Crystal; Space group; measured; Theory; Energy of formation [eV per atom]
orthorhombic TiPd₅In₄; Cmmm; -; r2SCAN; -0.55
RuSi2; Cmce; RuSi2 (phase not stated): formation enthalpy -16 kcal/mol, or -0.231 eV/atom (298 K); r2SCAN; -0.57
PbLa2O4; R-3m; -; r2SCAN; -2.91
spinel cobalt chromite; Fd-3m; formation enthalpy -1430 kJ/mol (298 K, thermochemical tables); r2SCAN+U; -2.13
Ca4SiS2; Cmmm; -; r2SCAN; -1.33
monoclinic KBi₃O₅; Pc; -; PBEsol; -1.27
YNi48Rh15; P-6m2; -; r2SCAN; 0.02
Cd2In2Se5; Pm; -; r2SCAN+rVV10; -0.69